1. SrTiO₃ [R3m], under biaxial strain of +1.5% in the (112̄0) plane: GGA-PBEsol (remark: doubtful: the cells may differ in a second way, such as a distortion that only some of them made, so their differences needn't come from the stated change) calculated minimum vertical band gap 2.732 eV; vs measured: unstrained SrTiO3 (cubic perovskite, Pm-3m): smallest direct gap 3.75 eV
2. CoPd2Pt [Cm]: TPSS magnetic moment per atom 0.73 μ_B/atom
3. galena (PbS): GW (G0W0@PBE) calculated bandgap 0.54 eV; vs measured: band gap 0.4 eV (galena)
4. TiSiO₄ [Cmmm]: HSE calculated bandgap 2.65 eV
5. Sr₂SnNbO₆ [P4/mmm]: GGA-PBE electronic DOS in a window of about ±0.2 eV centered on the Fermi energy 0.286 states/eV per atom, shear modulus (VRH average) 72.31 GPa, Hill Young's modulus EH 165.5 GPa, elastic tensor component C11 207.2 GPa, elastic tensor component C12 -9.91 GPa, elastic tensor component C13 22.59 GPa
6. PbCdS₂ [P3m1], at the lattice parameters of PbCdSe₂: HSE06@PBE calculated bandgap 2.06 eV
7. In₃GaN₃As [P3m1]: r²SCAN (remark: doubtful: the cell is unstable against strain in DFT) bulk modulus B0 109 GPa
8. La₁₂Co₆Pb [Im3̄]: GGA-PBE maximum local spin moment 0.000 μ_B
9. GeSi₅ [C2/m], under uniaxial strain of -3% in the [010] direction: MACE-MPA-0 (machine-learned potential) volume 20.6 Å³/atom
10. orthorhombic PdSi: GGA-PBE crystal density 7.421 g/cm³, mean NN distance 2.456 Å, unit-cell parameter a 5.614 Å, unit cell dimension b 3.470 Å, unit-cell parameter c 6.181 Å, mean bond length between the Pd site and its 10 nearest neighbours 2.683 Å; vs measured: density 7.69 g/cm³, a = 5.65, b = 3.4, c = 6.15 Å (powder, X-ray diffraction, on the paper's own axes)
11. Ti5CN4 [C2/m], +1.5% shear strain between [001] and [010]: r²SCAN electronic DOS in a window of about ±0.2 eV centered on the Fermi energy 0.348 states/eV per atom, strain-induced change in total energy 1.464 meV/atom, shearing stress (τ) 3.240 GPa
12. Cs2AgInCl6 double perovskite [Fm-3m], -1% uniaxial strain along [111]: GGA-PBEsol (remark: doubtful) directionally averaged hole effective mass (harmonic mean) 0.614 m0